Q: What does PET-OMat-S (machine-learned potential) give for CVZr2 (#194)?
A: The volume is 16.3 Å^3/atom.

Task: estimate the DFT (PBE) result for Cr2MoN4W (#25).
Answer: total magnetic moment per atom 0.33 Bohr magnetons per atom

Q: What does revPBE give for TaIrO4 (Cmmm)?
A: The volume is 11.6 Å^3/atom.

Task: estimate the DFT (PBEsol) result for shandite-type Ni3S2Sn2 (+3% biaxial strain in the (11-20) plane).
Answer: volume 16.3 Å^3/atom
In the lab, unstrained Ni3S2Sn2 (R-3m) shows a volume of 16.25 Å³/atom (diffraction).